Formula; Space group; Case; Functional; Remark; Result; measured
Co₃Ge₂; P6̄m2; -; PBE; doubtful: it includes the strain energy of another functional's geometry; formation enthalpy -0.08 eV per atom; -
PbBrCl; Cmmm; 1 + 1 superlattice; GLLB-SC; -; CBM effective mass 0.39 m0; -
Mn3Fe3SnGe; P3m1; 2 + 2 superlattice; PBEsol; doubtful; "DOS within ~0.4 eV of EF 0.930 states/eV per atom; spin polarization near EF 8.72 %"; -
Pd3CoSe2Te2; P3m1; -; r²SCAN; -; formation enthalpy -0.23 eV per atom; -
CsSnBrCl₂; P4/mmm; -; revPBE; -; theoretical band-gap energy 0.70 eV; CsSnBrCl2 (alloy, Pm-3m): band gap = 2.42 eV (diffuse reflectance)
TaVN₂; Imm2; -; PET-OMat-S (machine-learned potential); -; cell volume per atom 9.9 Å³/atom; -
Hf3ZrSi2N2; Pm; -; PBEsol; -; cell volume per atom 14.7 Å³/atom; -
CrPCl; -; 2D form, two layers, parallel, P over Cl; HSE06; -; maximum spin magnetic moment on a single atom 2.882 μ_B; -